Computed values

crystal, symmetry, system, theory, remark, result, experiment
BiTeI (bismuth telluroiodide), "P3m1, #156", on the r2SCAN+rVV10 structure, PBEsol-1/2, -, computed Eg (direct) 2.12 eV, BiTeI (P-3m1): band gap = 0.38 eV
CuCd(SeO3)2, P21/c, -, SCAN, -, m_spin(Cu) 0.69 Bohr magnetons, -
karrooite (MgTi2O5), Cmcm, -, PBE, -, E_form -3.00 eV per atom, "formation enthalpy = -2509 kJ/mol (298 K, NIST-JANAF thermochemical tables)"
Heusler Ni2VSn, Fm-3m, -, B3LYP, in its own antiferromagnetic order, magnetization M 0.00 μB/atom, -
Ba2B10O17, "P-1, #2", -, r²SCAN, -, "unit-cell parameter a 6.732 angstrom; lattice parameter b 9.926 angstrom; cell parameter along the c axis 10.116 angstrom; unit cell angle ∠(b, c) 76.09 °; interaxial angle β 82.74 °; γ 72.88 °", -
Tl2Cu2SnS4, "Ibam, #72", -, BLYP, -, E_form -0.34 eV per atom, -
Hg2SO4 (mercurous sulfate), "P2/c, #13", -, r2SCANh, -, computed bandgap energy 3.13 eV, -
rocksalt ytterbium phosphide, -, -, revPBE, -, elastic constant C33 151 GPa; elastic constant C44 24.1 GPa; elastic constant C66 24.1 GPa, "C44 = 62 GPa (NaCl structure, single crystal, Brillouin scattering)"
KIO4, I41/a, -, B3LYP, -, electronic part of the relative permittivity (εel) 2.46, -
alpha-ferric oxide, -, -, r²SCAN, -, E_form -1.70 eV per atom, "formation enthalpy = -824.2 kJ/mol, or -1.708 eV/atom (α, 298 K)"
MnPt, P4/mmm, -, RPBE, -, m_spin(Mn) 3.80 Bohr magnetons, "ordered moment = 4.3 μB (for Mn, neutron diffraction)"
CeNiC2, "Amm2, #38", -, AM05, -, shear modulus (isotropic average) 67.8 GPa; tensile modulus (isotropic) 179 GPa; ν (polycrystalline) 0.323; elastic constant C11 204 GPa; elastic constant C12 83.8 GPa; elastic constant C13 125 GPa, -
Cr3Si-type triniobium aluminide, -, -, r2SCAN+rVV10, -, E_form -0.22 eV per atom, "formation enthalpy = -77 kJ/mol (powder, 298 K, Knudsen effusion vapour pressure)"
EuF2, Fm-3m, -, HSEsol, without LO-TO splitting, top zone-centre optical mode 288 cm⁻¹, -
NaSi3BO8, "P-1, #2", -, r²SCAN, -, cohesive energy (Ec) 6.22 eV per atom, -
InF3 (indium fluoride), "R-3c, #167", -, r2SCANh, -, computed Eg (direct) 6.25 eV, band gap = 8.2 eV